When C16H10ZnN4O2 [P-1] (at 1 GPa) is calculated with HSE06+D3(BJ) (remark: doubtful: the cell isn't fully relaxed), the computed band gap is 3.34 eV.

When ScPd6Sb [P4/mmm, no. 123] ((100) biaxial strain, ε = +1.2%) is calculated with v2-sregTM, the computed band gap is 0.00 eV.

When Ru2CuAl6 [C2/m, no. 12] (+2.4% strain along the [100] axis, no transverse cell relaxation) is calculated with r2SCAN, the computed band gap is 0.00 eV.

We ran HSE06 on Sc2PSe [Pmmn, no. 59] ((001) biaxial strain, ε = +0.75%) and found that its computed band gap is 0.00 eV.

When CSe2 [Pa-3, no. 205] is calculated with HSE06, the computed band gap is 3.19 eV.

We ran HSE06 on Mn [P63/mmc, no. 194] (at 10 GPa, starting from the P63/mmc structure) and found that its computed band gap is 0.00 eV. Measurements on Mn (P4132) at ambient pressure find a band gap of 0 eV (a metal, no gap).

We ran PBEsol+DMFT on NiO2F [C2221, no. 20] and found that its computed band gap is 0.00 eV.

We ran HSE06 on Cu2ZnGaTe4 [I-4, no. 82] (+1% strain along the [100] axis, no transverse cell relaxation) and found that its computed band gap is 0.00 eV.

We ran PBE0 on CdFeC2O6 [R-3, no. 148] (spin polarisation off) and found that its computed band gap is 4.54 eV.

We ran HSE03 on MgTaRuAu [F-43m, no. 216] (in the MgTaRuIr lattice) and found that its computed band gap is 0.00 eV.

We ran HSE03 on BaYCu2Si2 [P-3m1] (on the lattice of BaYCu2Ge2) and found that its computed band gap is 0.00 eV.

We ran GFN1-xTB (tight binding) on Ge [C2/m, no. 12] and found that its computed band gap is 0.00 eV.

We ran r2SCAN on Hf2Zr2NbN5 [R-3m, no. 166] (in the Hf2Ti2NbN5 lattice) and found that its computed band gap is 0.00 eV.

When Mn2VS4 [C2/m, no. 12] is calculated with PBEsol+DMFT, the computed band gap is 0.00 eV.

When Mg3MoN4 [C2/m, no. 12] is calculated with HLE16, the computed band gap is 1.81 eV.

We ran PBEsol+SOC on L12 VRh3 ((001) biaxial strain, ε = +0.8%) and found that its computed band gap is 0.00 eV.

We ran r2SCAN on LuCu2Si [Cmcm, no. 63] (in the YCu2Si lattice) and found that its computed band gap is 0.00 eV.

When Sc7Pd2Te2 [Imm2, no. 44] (in the Sc7Ni2Te2 lattice) is calculated with PBEsol, the computed band gap is 0.00 eV.

We ran rev-vdW-DF2 on Mg3HfIr8 [P3m1, no. 156] (in the Mg3HfCo8 lattice) and found that its computed band gap is 0.00 eV.

When Ga2AlP3 [Cm] (at 2 GPa) is calculated with PBEsol+D3, the computed band gap is 1.39 eV.

We ran B3PW91 on HfPtS4 [P-3m1] and found that its computed band gap is 1.55 eV.

We ran LDA (VWN) on NiAs-type IrSn ((11-20) biaxial strain, ε = -0.75%) and found that its computed band gap is 0.00 eV.

We ran HSE06 on Nb6WSi [Pm-3, no. 200] (in the V6WSi lattice) and found that its computed band gap is 0.00 eV.

We ran r2SCAN+SOC on V4Pd [Fmmm] and found that its computed band gap is 0.00 eV.

When TbMnSb2 [P4/nmm, no. 129] ((001) biaxial strain, ε = +1.2%) is calculated with r2SCAN, the computed band gap is 0.00 eV.

We ran r2SCAN on Cu3AuPd6 [C2] and found that its computed band gap is 0.00 eV.

We ran M06-SX on SrAg2GeS3Se [P1, no. 1] and found that its computed band gap is 1.48 eV.

We ran HSE06 on Cu2ZnSi2 [C2/m, no. 12] ((001) biaxial strain, ε = +1%) and found that its computed band gap is 0.00 eV.

When Mg4ZnSeTe4 [Cm, no. 8] ((001) biaxial strain, ε = +1.5%) is calculated with HSE06, the computed band gap is 2.83 eV.

We ran MN12-SX on ZrS3 [Cmcm, no. 63] (+1.5% strain along the [001] axis, no transverse cell relaxation) and found that its computed band gap is 2.11 eV. Measurements on unstrained ZrS3 (monoclinic, P21/m) find an optical gap of 2.17 eV (single crystal, optical transmission).

We ran HSE06+D3(BJ) on C18H4I4N4S4 [P-1, no. 2] and found that its computed band gap is 2.12 eV.

We ran HSE06@PBE on In3AlAs4 [Cm, no. 8] (ordered, space group P1, 46% unlike pairs) and found that its computed band gap is 0.82 eV.